BiScNbO6 [P42nm] / HSE06 / theoretical band-gap energy (incl. SOC): 0.00 eV
monoclinic Y$_{5}$NS$_{5}$ [C2/m] / r2SCAN / ε″ (interband, 3 eV): 1.0 / ε″ (interband, 5 eV): 6.0
monoclinic C$_{14}$H$_{12}$Br$_{2}$N$_{2}$Pb [C2/c] / HSE06 / theoretical energy band gap: 3.15 eV
rhombohedral Fe$_{3}$CoSi$_{4}$ [R3] / r2SCAN / total magnetic moment per atom: 0.40 Bohr magnetons per atom
BaAl2(CO3)2(OH)4·3H2O [P-1] / r²SCAN+rVV10 / shear modulus: 24.3 GPa / Young's modulus (Y): 62.5 GPa / Poisson ratio: 0.28 / density: 2.93 g/cm^3 / incompressibility K: 44.2 GPa / Ranganathan–Ostoja-Starzewski anisotropy index: 2.6; vs experimental value: density = 2.817 g/cm³ (hydrodresserite, calculated from X-ray cell)
monoclinic Sb$_{2}$OF$_{8}$ [C2/m], 121Sb Mössbauer parameters / r²SCAN+rVV10 / Sb isomer shift relative to InSb: 9.48 mm/s / eQV_zz(Sb): -8.68 mm/s / principal component of the electric field gradient at the antimony site: 19.8 ×10²¹ V/m² / η of the EFG at Sb: 0.82
trigonal Sr$_{2}$H$_{3}$I [P$\bar{3}$m1] / r2SCAN / incompressibility: 35 GPa
monoclinic KBOF$_{2}$ [P2$_{1}$/c] / r2SCAN / conduction-band density-of-states effective mass: 0.60 m0 / conduction band effective density of states N$_{c}$ at 300 K: 1.2e+19 cm⁻³ / energy difference between the first and second conduction bands: 0.84 eV / density of states effective mass of holes: 24 m0 / effective density of states for holes at T = 300 K: 2.9e+21 cm⁻³ / energy spacing of the two uppermost valence bands: 0.00 eV
half-Heusler TmAuSn / r2SCAN / conduction-band effective mass: 0.38 m0
tetragonal indium phosphide [P4$_{2}$/mnm] / r²SCAN+rVV10 / mean atomic volume: 26.8 A^3/atom; vs experimental value: InP (F-43m): volume = 25.03 Å³/atom (diffraction)
orthorhombic Ir$_{5}$PdAl$_{6}$ [Cmmm] / r2SCAN / ⟨V$_{Bader}$⟩(Ir): 23.5 Å^3 / ⟨V$_{Bader}$⟩(Pd): 18.9 Å^3 / ⟨V$_{Bader}$⟩(Al): 4.4 Å^3
monoclinic Ni$_{3}$PtO$_{6}$ [P2$_{1}$/c] / r²SCAN+U / Ni spin moment magnitude (with SOC): 1.44 Bohr magnetons / Pt spin moment magnitude (with SOC): 0.19 Bohr magnetons / total spin moment M$_{spin}$ with spin–orbit coupling (SOC): 4.04 μB per formula unit
orthorhombic VPd$_{2}$ [Immm] / r2SCAN / elastic constant C$_{44}$: 111 GPa / elastic constant C$_{55}$: 44.8 GPa / elastic constant C$_{66}$: 113 GPa
monoclinic La$_{2}$Zn$_{2}$Ge [C2/m] / r2SCAN / absorption cross section per unit volume of a small sphere in water from 400 to 700 nm: 14 μm²/μm³ / absorption cross section per unit volume of a small sphere in water from 700 to 1350 nm: 4.2 μm²/μm³
Zr4CN3 [R-3m] / r2SCAN / PDOS(E$_{F}$) of zirconium 4d orbitals per eV per atom of Zr: 0.46 / PDOS(E$_{F}$) of carbon 2p orbitals per eV per atom of C: 0.10 / PDOS(E$_{F}$) of nitrogen 2p orbitals per eV per atom of N: 0.11
Rb₂PdI₂Cl₂ [Pmm2] / r²SCAN+rVV10 / modulus of the chlorine nuclear quadrupole coupling e²Qq/h: 28.7 MHz / position of the highest-frequency peak in the chlorine NQR spectrum: 14.4 MHz
orthorhombic Sr$_{2}$AuPaS$_{5}$ [Cmc2$_{1}$] / r²SCAN+rVV10 / average QTAIM charge of Sr: 1.55 e / average QTAIM charge of Au: 0.03 e / average QTAIM charge of Pa: 2.29 e / average QTAIM charge of S: -1.08 e
tetragonal FrNaF$_{2}$ [P4/nmm] / r2SCAN / ΔE$_{f}$: -2.84 eV/atom
triclinic NaCm(SeO$_{4}$)$_{2}$ [P$\bar{1}$] / r2SCAN / theoretical energy band gap: 4.00 eV
Cs6CaCl8 [R-3] / r²SCAN+rVV10 / conduction-band effective mass: 0.52 m0
monoclinic Fe$_{3}$PtP$_{4}$ [Pm] / r2SCAN / mean atomic volume: 12.2 A^3/atom
C6H4KN3O3S [P212121] / r²SCAN+rVV10 / m$_{h}$* (∥ c): 6.4 m0 / m$_{h}$* (∥ a): 7.5 m0 / hole effective mass along b: 43 m0
tetragonal LaZrCo [P4/nmm] / r2SCAN / elastic constant C$_{11}$: 120 GPa / elastic constant C$_{12}$: 66.7 GPa / elastic constant C$_{13}$: 61.6 GPa / elastic constant C$_{33}$: 124 GPa / elastic constant C$_{44}$: 20.6 GPa / elastic constant C$_{66}$: 43.7 GPa
monoclinic C$_{6}$H$_{15}$NO$_{4}$ [C2] / r²SCAN+SOC / spin splitting ΔE$_{VB}$: 1 meV / conduction-band spin splitting: 0.00 meV
triclinic C$_{18}$H$_{32}$CuN$_{2}$O$_{16}$ [P$\bar{1}$] / r²SCAN+rVV10 / Cu magnetic moment: 0.72 Bohr magnetons
monoclinic GaUCl$_{5}$ [C2/c] / r²SCAN+U / n(Ga 4s) per atom summed over filled states: 1.9 / DOS-weighted average of E − E$_{VBM}$ over occupied Ga 4s states: -2.68 eV / n(Ga 4p) per atom summed over filled states: 0.7 / n(U 6d) per atom summed over filled states: 2.1 / n(U 5f) per atom summed over filled states: 2.8 / DOS-weighted average of E − E$_{VBM}$ over occupied U 5f states: -0.84 eV
YMgPdGa [F-43m] / r2SCAN / shear modulus: 24.9 GPa / Young's modulus (Y): 67.8 GPa / Poisson ratio: 0.36 / density: 6.16 g/cm^3 / incompressibility K: 81.9 GPa / Ranganathan–Ostoja-Starzewski anisotropy index: 0.32
cubic Ca$_{6}$HfS$_{8}$ [Fm$\bar{3}$m] / r²SCAN shifted to the HSE06 gap / long-wavelength limit of the optical refractive index n$_{∞}$: 2.18 / optical dielectric constant: 4.77 / n at 589 nm: 2.28 / constringence: 16 / energy at which direct absorption first reaches 1 per micrometre: 3.54 eV / theoretical offset of the absorption onset above the band gap: 0.25 eV
Rb6PbBr8 [R-3] / r²SCAN shifted to the HSE06 gap+SOC / long-wavelength limit of the optical refractive index n$_{∞}$: 1.75 / optical dielectric constant: 3.06 / n at 589 nm: 1.80 / long-wavelength refractive-index anisotropy: 0.005 / optical anisotropy Δn (589 nm): 0.007 / constringence: 20
rhombohedral Y$_{3}$Ag$_{4}$InS$_{8}$ [R$\bar{3}$m] / r²SCAN+rVV10 / elastic constant C$_{11}$: 130 GPa / elastic constant C$_{12}$: 60.1 GPa / elastic constant C$_{13}$: 55.3 GPa / elastic constant C$_{33}$: 89.0 GPa / elastic constant C$_{44}$: 5.8 GPa / elastic constant C$_{14}$: -2.9 GPa
orthorhombic Ca$_{2}$Zn$_{3}$Ge [Pmc2$_{1}$] / r2SCAN / ε″ (interband, 0.5 eV): 28 / ε″ (interband, 0.75 eV): 23 / ε″ (interband, 1 eV): 17 / ε″ (interband, 1.25 eV): 20 / ε″ (interband, 1.5 eV): 21 / ε″ (interband, 2 eV): 24
orthorhombic V$_{6}$MoRu [Amm2] / r2SCAN / ε″ (interband, 0.5 eV): 92 / ε″ (interband, 0.75 eV): 62 / ε″ (interband, 1 eV): 46 / ε″ (interband, 1.25 eV): 41 / ε″ (interband, 1.5 eV): 38 / ε″ (interband, 2 eV): 30